Computed values

At the DFT-PBEsol level, Au (space group Fm-3m) shows a second-order elastic constant C44 of 37.15 GPa, an isotropic Poisson ratio (VRH) of 0.432, a vL (polycrystal) of 3.312 km/s, a polycrystalline shear wave velocity of 1.144 km/s and a Debye temperature from elastic constants of 150.4 K. As measured, it has a C44 of 41.5 GPa (single crystal), a Poisson's ratio of 0.44 (polycrystal, 295 K), a longitudinal speed of sound of 3240 m/s (293 K, hard drawn), a transverse speed of sound of 1.19 km/s (polycrystal) and a Debye temperature of 165 K (compiled low-temperature limit).

At the DFT-PBE level, PtNi7Si8 (space group Cm) (+3% uniaxial strain along [010], other dimensions held) (remark: doubtful) shows a ΔE vs. the undeformed cell of 7.492 meV per atom.

At the PBE+D3(BJ) level, hexagonal Al2B2N2AsP (space group P-6m2) (+2.4% shear, axes [11-20] and [0001]) shows a ΔE vs. the undeformed cell of 0.240 meV per atom and a shear component of the stress tensor of 0.222 GPa.

At the DFT-PBEsol level, wurtzite ZnO (space group P63mc) (at 4 GPa) shows an atomic volume of 11.6 Å^3/atom. Experiment gives ZnO (P63mc) at ambient pressure a volume of 11.90 Å³/atom (298 K, diffraction).

At the PET-OMAD-S (machine-learned potential) level, hexagonal MoP (space group P-6m2) (uniaxially strained by +1.6% along [0001], zero transverse strain) shows a ΔE vs. the undeformed cell of 4.689 meV per atom and an applied uniaxial stress (σ > 0 for tension) of 6.558 GPa.

At the DFT (LDA) level, orthorhombic RuNiSnSi (space group Pmn21) (+2.4% (100) biaxial strain, out-of-plane dimension fixed) shows a density of states N(E) averaged over approximately EF ± 0.2 eV of 0.481 states/eV per atom.

At the PET-OMat-S (machine-learned potential) level, WMoPt3Al7 (space group P312) (-4.5% biaxial strain in the (11-20) plane, other dimensions held) shows a ΔE vs. the undeformed cell of 81.16 meV per atom and an average in-plane normal stress (+ tensile, − compressive) of -21.12 GPa.

According to DFT (r2SCAN), scrutinyite-type SnO2 (-1.5% uniaxial strain parallel to [100]) has a cell length a of 4.660 Å, a lattice constant b of 5.781 Å, a c lattice constant of 5.264 Å, a crystallographic density Dx of 7.058 g/cc, an average nearest-neighbour interatomic distance of 2.033 Å and a minimum distance from Sn to its nearest neighbors of 2.033 Å. Measurements on SnO2 (Pbcn) find a = 4.714, b = 5.727, c = 5.214 Å (powder, X-ray diffraction, on the paper's own axes). Measurements on unstrained SnO2 (tetragonal, P42/mnm) find a density of 7 g/cm³.

According to PBE+U, cubic CoZnFe4O8 (space group F-43m) has a max. atomic spin moment ms of 4.300 Bohr magnetons.

According to DFT (r2SCAN), monoclinic Ge3SnO8 (space group C2/m) has an atomic volume of 10.0 Å^3/atom.

At the DFT-PBEsol level, cubic Mn3Ge (space group Pm-3m) (using the Ni3Ge cell parameters) shows a density of states N(E) averaged over approximately EF ± 0.2 eV of 1.016 states/eV per atom, a degree of spin polarisation around EF of 66.88 % and a max. atomic spin moment ms of 1.597 Bohr magnetons. Measurements on Mn3Ge (P63/mmc) find an ordered moment of 2.5 μB (for Mn, roughly, at 100 K, by neutron diffraction, on a powder).

According to DFT-PBE, tetragonal WReO6 (space group P4/mmm) has a density of states N(E) averaged over approximately EF ± 0.2 eV of 0.171 states/eV per atom.

At the DFT-PBE level, KYCr2O6 (space group P4/mmm) shows an enthalpy of formation of -2.24 eV/atom.

According to optB88-vdW, rhombohedral Mo4Se3 (space group R-3m) has a density of states N(E) averaged over approximately EF ± 0.2 eV of 0.636 states/eV per atom.

According to revPBE, tetragonal PbAl2TiO6 (space group P4/mmm) (remark: doubtful: it includes the strain energy of another functional's geometry) has an enthalpy of formation of -2.05 eV/atom.

According to DFT-PBEsol, cotunnite-type PbF2 (biaxial ε∥ = -0.5%, (010) plane) has an atomic volume of 15.7 Å^3/atom. As measured, unstrained PbF2 (Pnma) has a volume of 15.91 Å³/atom (diffraction).

At the PBEsol+D3 level, B1 AlN shows an incompressibility of 265 GPa. As measured, it has a bulk modulus of 295 GPa (powder, diamond anvil cell equation of state).

According to DFT-PBEsol, Ga2Al2P3As (space group Pm) (+3.6% biaxial strain in the (100) plane) has an atomic volume of 22.0 Å^3/atom.

At the PBE+U level, MnSO4 (space group Cmcm) (spins ferromagnetic) shows a max. atomic spin moment ms of 4.219 Bohr magnetons. As measured, MnSO4 (Cmcm) has an ordered moment of 4.8 μB (for Mn, at 4.2 K, by neutron diffraction, on a polycrystal).

According to CHGNet 0.3.0 (machine-learned potential), cubic FeO (space group Fm-3m) (+3% uniaxial strain parallel to [111]) has a ΔE vs. the undeformed cell of 1.634 meV per atom and an applied uniaxial stress (σ > 0 for tension) of 1.985 GPa.

According to SevenNet-0 (machine-learned potential), trigonal NiAuAg2In2 (space group P3m1) has a frequency of the lowest Γ-point optical mode (negative values denote imaginary frequencies) of 30.28 1/cm.

At the DFT-PBEsol level, rhombohedral LiDy4FeCd2 (space group R-3m) shows an enthalpy of formation of -0.08 eV/atom.

At the PBEsol+D3(BJ) level, monoclinic In4AlP5 (space group Cm) (-1.5% uniaxial strain parallel to [010]) shows a hole effective mass (harmonic mean over directions) of 0.194 m0.

At the PET-MAD-S 1.6 (machine-learned potential) level, TaNbP2 (space group Imm2) (remark: without LO-TO splitting) shows a highest optical phonon frequency at Γ of 367 1/cm.

According to HSE06@PBE, w-BN (biaxial ε∥ = -0.75%, (0001) plane) has a calculated lowest direct band-gap energy E_dir of 10.07 eV. In experiments on BN (hexagonal (layered), P63/mmc), the smallest direct gap is 6.42 eV (film, 300 K, photocurrent excitation spectroscopy).

At the DFT-PBE level, orthorhombic Zr3TiO8 (space group Amm2) (-1% uniaxial strain parallel to [100]) shows a cell length a of 3.546 Å, a lattice constant b of 7.172 Å, a c lattice constant of 10.60 Å, a crystallographic density Dx of 5.539 g/cc, an average nearest-neighbour interatomic distance of 2.011 Å and a minimum distance from O to its nearest neighbors of 1.944 Å.

At the PET-OMAD-S (machine-learned potential) level, monoclinic SiMo4Ge7 (space group Pm) shows a frequency of the lowest Γ-point optical mode (negative values denote imaginary frequencies) of 109.4 1/cm.

According to DFT-PBE, tetragonal SnWO5 (space group I4mm) (pressurized to 9 GPa) has a cell length a of 5.307 Å, a c lattice constant of 8.730 Å, a crystallographic density Dx of 5.167 g/cc, an average nearest-neighbour interatomic distance of 1.842 Å, a minimum distance from Sn to its nearest neighbors of 1.957 Å and a longest Sn–X distance (X = first-shell neighbor) of 1.969 Å.

At the DFT-PBEsol level, cubic Mg3ZnO4 (space group Pm-3m) (pressurized to 15 GPa) shows a cell length a of 4.122 Å, a crystallographic density Dx of 4.795 g/cc, an average nearest-neighbour interatomic distance of 2.061 Å, a minimum distance from O to its nearest neighbors of 2.061 Å, a longest O–X distance (X = first-shell neighbor) of 2.061 Å and a relative volume change of -7.321 %.

According to LAK, hexagonal La2MoN2O2 (space group P-6m2) (remark: doubtful) has a degree of spin polarisation around EF of 13.56 %.

At the DFT-PBE level, hexagonal MgO (space group P63mc) shows a crystallographic density Dx of 2.740 g/cc, an average nearest-neighbour interatomic distance of 1.992 Å, a cell length a of 3.270 Å, a c lattice constant of 15.83 Å and a mean distance between the oxygen site and the 4 closest atoms of 1.995 Å. Experimentally, MgO (periclase, Fm-3m) has a density of 3.56 g/cm³ (synthetic).

According to DFT-PBEsol, rhombohedral Li2TaNbO6 (space group R3) has a cell length a of 5.134 Å, a c lattice constant of 13.79 Å, a crystallographic density Dx of 6.073 g/cc, an average nearest-neighbour interatomic distance of 1.931 Å, a minimum distance from Ta to its nearest neighbors of 1.907 Å and a longest Ta–X distance (X = first-shell neighbor) of 2.079 Å.